crystal  space group  case  theory  remark  result  lab value
15R-ZnS  -  -  r2SCAN meta-GGA  -  electron Fröhlich coupling constant 0.532; Eb (electron polaron) 23 meV; electron polaron effective mass 0.22 m_e; hole–LO-phonon Fröhlich coupling αh 1.10; Eb (hole polaron) 47 meV; polaronic hole mass 1.2 m_e  -
Y3SbO3  C2/m  at a temperature of 300 K  r2SCAN meta-GGA  -  median speed of the phonons responsible for heat conduction along the hardest heat-flow direction 1.6 km/s; median relaxation time of heat-carrying phonons along the lowest-κ direction 7.7 ps  -
Ba2ScSbO6  Fm-3m  at 600 K  r2SCAN meta-GGA  -  100 × F_cubic/F_harmonic at classical thermal displacements 20; % of heat-carrying phonon scattering from 4ph processes 12; percentage of lattice thermal conductivity from wave-like tunnelling 10  -
CaGeSe2  Pm  -  r²SCAN with spin–orbit coupling  The undoped crystal's own electrons and holes change the coefficient by 10 μV/K or more up to 10¹⁸ per cm³ at 900 K, and the second set's often at heavier doping and lower temperature too. Those values hang on the gap, and on giving electrons and holes the same relaxation time. r2SCAN usually makes a gap too narrow. HSE06 gives these bands a gap of 1.05 eV  σ/τ in the direction of maximum conductivity at zero doping and T = 600 K 0.0012 ×10¹⁸ per Ω m s; σ/τ in the direction of maximum conductivity at zero doping and T = 900 K 0.043 ×10¹⁸ per Ω m s; undoped σ/τ along the second-best conducting axis at 600 K 0.00093 ×10¹⁸ per Ω m s; undoped σ/τ along the second-best conducting axis at 900 K 0.032 ×10¹⁸ per Ω m s; relaxation-time-normalized conductivity at 600 K (undoped, third-highest principal value) 0.00027 ×10¹⁸ per Ω m s; relaxation-time-normalized conductivity at 900 K (undoped, third-highest principal value) 0.0091 ×10¹⁸ per Ω m s  -
Ag2In2TeS3  C2  -  r²SCAN+rVV10 and r²SCAN  -  stiffness coefficient c11 74.2 GPa; stiffness coefficient c12 49.0 GPa; stiffness coefficient c13 44.5 GPa; stiffness coefficient c22 63.0 GPa; stiffness coefficient c23 50.7 GPa; stiffness coefficient c33 75.3 GPa  -
UO3  Pm-3m  -  r2SCAN meta-GGA  -  computed minimum vertical gap between the valence and conduction bands 2.02 eV; computed band gap including spin-orbit coupling 1.00 eV  band gap 2.17 eV (experimental value quoted from Idriss); UO3 (P21): band gap 2.17 eV (experimental value quoted from Idriss)
2H-WS2  -  valence-band holes  r²SCAN with spin–orbit coupling  The undoped crystal's own electrons and holes change the coefficient by 10 μV/K or more up to 10¹⁸ per cm³ at 900 K, and the second set's often at heavier doping and lower temperature too. Those values hang on the gap, and on giving electrons and holes the same relaxation time. r2SCAN usually makes a gap too narrow. HSE06 gives these bands a gap of 1.51 eV  peak thermoelectric power factor per relaxation time at room temperature 3.6 ×10¹⁰ W/(m K² s); peak thermoelectric power factor per relaxation time at 600 K 12 ×10¹⁰ W/(m K² s); peak thermoelectric power factor per relaxation time at 900 K 24 ×10¹⁰ W/(m K² s)  -
cubic Hf3N4  -  -  r2SCAN meta-GGA  signs depend on the cell's orientation  second harmonic generation (SHG) coefficient d14 5.51 pm/V  -
SrZn(CO3)2  R-3  electrons  r²SCAN with spin–orbit coupling  -  Seebeck coefficient at 900 K and a carrier concentration of 1e+18 cm⁻³ -640 μV K⁻¹; Seebeck coefficient at 900 K and a carrier concentration of 1e+19 cm⁻³ -442 μV K⁻¹; Seebeck coefficient at 900 K and a carrier concentration of 1e+20 cm⁻³ -249 μV K⁻¹; Seebeck coefficient at 900 K and a carrier concentration of 1e+21 cm⁻³ -89 μV K⁻¹  -
HoSeF  Pnma  at a temperature of 600 K  r2SCAN meta-GGA  -  a-axis κph within one 100 nm crystallite 1.2 W/(m K); lattice thermal conductivity κL of an individual 100 nm crystallite along the b axis 2.6 W/(m K); lattice thermal conductivity κL of an individual 100 nm crystallite along the c axis 1.4 W/(m K)  -
Y2Cu2O2TeSe  P4mm  -  HSE06 hybrid DFT  -  ε_inf 6.94; n 2.63; birefringence Δn 0.192; reflectance in the transparent region below the gap 0.202; high-frequency polarizability α∞ 22.2 Å³ per formula unit  -
GaTiSbO6  P4_2nm  -  r2SCAN meta-GGA  signs depend on the cell's orientation  piezoelectric constant e15 -0.23 C m⁻²; piezoelectric constant e31 -0.33 C m⁻²; piezoelectric constant e33 0.04 C m⁻²  -
ScNiCu  Cmcm  -  r2SCAN meta-GGA  -  highest phonon energy ħω_max 33 meV  -
CaZnOS  Pnma  -  r2SCAN meta-GGA  -  average on-site force constant of Ca 112 N/m; average on-site force constant of Zn 147 N/m; average on-site force constant of O 177 N/m; average on-site force constant of S 112 N/m  -
Zr2Pd2GaBi  I-42d  at a temperature of 600 K  r2SCAN meta-GGA  -  lattice thermal conductivity κL in the a direction 3.6 W/(m K); κ_lat (b axis) 3.6 W/(m K); lattice part of the thermal conductivity along c 3.5 W/(m K)  -
LiCaAlF6  P-31c  -  r2SCAN meta-GGA  -  ωLO,max 716 cm⁻¹  -
SrLaCrO4  I4mm  at a temperature of 600 K  r²SCAN+U  -  a-axis κph within one 100 nm crystallite 2.5 W/(m K); lattice thermal conductivity κL of an individual 100 nm crystallite along the b axis 2.5 W/(m K); lattice thermal conductivity κL of an individual 100 nm crystallite along the c axis 2.3 W/(m K)  -
Nb(S2)(P2S6)  Cmce  n-type carriers  r²SCAN with spin–orbit coupling  -  Seebeck coefficient at 600 K and a carrier concentration of 1e+18 cm⁻³ -684 μV K⁻¹; Seebeck coefficient at 600 K and a carrier concentration of 1e+19 cm⁻³ -486 μV K⁻¹; Seebeck coefficient at 600 K and a carrier concentration of 1e+20 cm⁻³ -289 μV K⁻¹; Seebeck coefficient at 600 K and a carrier concentration of 1e+21 cm⁻³ -102 μV K⁻¹  -
NaTlNiF6  P-31c  at a temperature of 300 K  r²SCAN+U  -  frequency below which phonons contribute 50% of κL in 100 nm grains 56 cm⁻¹; frequency below which phonons contribute 90% of κL in 100 nm grains 172 cm⁻¹  -
AgGaSiSe4  I-4  -  r²SCAN+rVV10 and r²SCAN  -  stiffness coefficient c11 59.5 GPa; stiffness coefficient c12 24.5 GPa; stiffness coefficient c13 36.9 GPa; stiffness coefficient c33 58.8 GPa; stiffness coefficient c44 29.9 GPa; stiffness coefficient c66 26.7 GPa  -
ScNbPt2Sn2  Pmn21  -  r2SCAN meta-GGA  -  effective longitudinal optical phonon frequency 26 meV  -
Cu3TaTe3Se  R3m  -  r²SCAN+rVV10 and r²SCAN  -  electron Fröhlich coupling constant 0.110; Eb (electron polaron) 2.3 meV; electron polaron effective mass 0.99 m_e; hole–LO-phonon Fröhlich coupling αh 0.069; Eb (hole polaron) 1.5 meV; polaronic hole mass 0.40 m_e  -
BaLa2PtO5  P4/mbm  at a temperature of 600 K  r2SCAN meta-GGA  -  frequency below which phonons contribute 50% of κL in 100 nm grains 85 cm⁻¹; frequency below which phonons contribute 90% of κL in 100 nm grains 395 cm⁻¹  -
Al2SiSe  I-42d  -  HSE06 with spin–orbit coupling  -  electrical conductivity per relaxation time σ/τ of the undoped material at 900 K 0.00023 ×10¹⁸ per Ω m s  -
BaTa2O6  P-31m  at 600 K  r2SCAN meta-GGA  -  lattice heat conductivity 1.7 W/(m K); lattice thermal conductivity κl in the absence of isotopic disorder 1.7 W/(m K); lattice thermal conductivity at a grain size of 100 nm 1.6 W/(m K); thermal diffusivity α (lattice only) 0.70 mm²/s; CV 2.45 MJ/(m³ K); anharmonic linewidth/frequency (heat-capacity-weighted, %) 6.7  -
Cu2CdSnSe3S  Cm  at a temperature of 300 K  r2SCAN meta-GGA  -  median mean free path Λ of thermal energy carriers 220 nm; median vg of heat-carrying phonons 2.1 km/s; median relaxation time τ of the heat carriers 87 ps  -
Ag2S3  Fdd2  -  HSE06 with spin–orbit coupling  -  intrinsic S at 900 K 225 μV K⁻¹  -
V2AlC MAX phase  -  at a temperature of 300 K  r2SCAN meta-GGA  metallic, and in good metals electrons carry most of the heat; the lattice part leaves out scattering by electrons, so may be too high  electronic part of the thermal conductivity at room temperature derived from the electrical resistivity via the W–F law 40 W/(m K); lattice heat conductivity 84 W/(m K); lattice thermal conductivity κl in the absence of isotopic disorder 84 W/(m K); lattice thermal conductivity at a grain size of 100 nm 43 W/(m K); thermal diffusivity α (lattice only) 32 mm²/s; CV 2.65 MJ/(m³ K); anharmonic linewidth/frequency (heat-capacity-weighted, %) 0.25  thermal conductivity 48 W/(m K) (298 K)
Y2Sn5  Pmmn  -  r2SCAN meta-GGA  -  Drude plasma frequency in the a direction 5.6 eV; b-axis plasma energy 5.0 eV; Drude plasma energy ħω_p in the c direction 2.5 eV  -
La2N2Se  C2/c  -  r²SCAN with spin–orbit coupling  The undoped crystal's own electrons and holes change the coefficient by 10 μV/K or more up to 10¹⁹ per cm³ at 900 K, and the second set's often at heavier doping and lower temperature too. Those values hang on the gap, and on giving electrons and holes the same relaxation time. r2SCAN usually makes a gap too narrow. HSE06 gives these bands a gap of 1.28 eV  number density of carriers of each sign without doping at 600 K 3.4e+16 cm⁻³; number density of carriers of each sign without doping at 900 K 1.3e+18 cm⁻³  -
Bi2Ge2S5  P-3m1  electrons  HSE06 with spin–orbit coupling  -  (S²σ/τ)_max at room temperature subject to abs(S) ≥ 100 μV/K 2.3 ×10¹⁰ W/(m K² s); (S²σ/τ)_max at T = 600 K subject to abs(S) ≥ 100 μV/K 7.1 ×10¹⁰ W/(m K² s); (S²σ/τ)_max at T = 900 K subject to abs(S) ≥ 100 μV/K 14 ×10¹⁰ W/(m K² s)  -
CaPbF6  Fm-3m  -  r2SCAN meta-GGA  has imaginary modes  ε_inf 1.97; n 1.40; birefringence Δn 0.000; reflectance in the transparent region below the gap 0.028; high-frequency polarizability α∞ 9.37 Å³ per formula unit; ωLO,max 584 cm⁻¹  -